Compound & Space group & System & experiment & Theory & Remark & Result \\
\hline
Y2O2Se & P-3m1, #164 & +2% [0001] uniaxial strain, lateral dimensions fixed & - & PBE & - & static dielectric constant κ 16.0 \\
Mg3FeB8 & Cmmm, #65 & - & - & PBE & - & distance from B to its farthest first-shell neighbor 1.798 angstrom \\
In2GaAlO6 & P-6m2, #187 & -1% (0001) biaxial strain & - & r2SCAN & without LO-TO splitting & top zone-centre optical mode 733 cm-1 \\
Mn2PdCo & Pmmm, #47 & - & - & r2SCAN & not the ground state & magnetic moment per atom 2.29 μB/atom \\
Mg3FeAlO6 & R3m, #160 & - & - & PBE+U & - & magnetic moment per atom 0.00 μB/atom \\
spinel CdCr2S4 & - & +2.25% (001) biaxial strain & CdCr2S4 (Fd-3m): net moment = 0.857 μB/atom (at 2 K, by SQUID magnetometry, on a single crystal) & PBE0 & - & magnetic moment per atom 0.86 μB/atom \\
Li2NbAsO6 & R3, #146 & +3% [0001] uniaxial strain, lateral dimensions fixed & - & HSE06@PBE & - & calculated energy band gap 4.75 eV \\
MoCo2B4 & Immm, #71 & -3% (010) biaxial strain & unstrained MoCo2B4 (Immm): volume = 8.34 Å³/atom (diffraction) & AM05 & - & mean atomic volume 7.7 Å^3/atom \\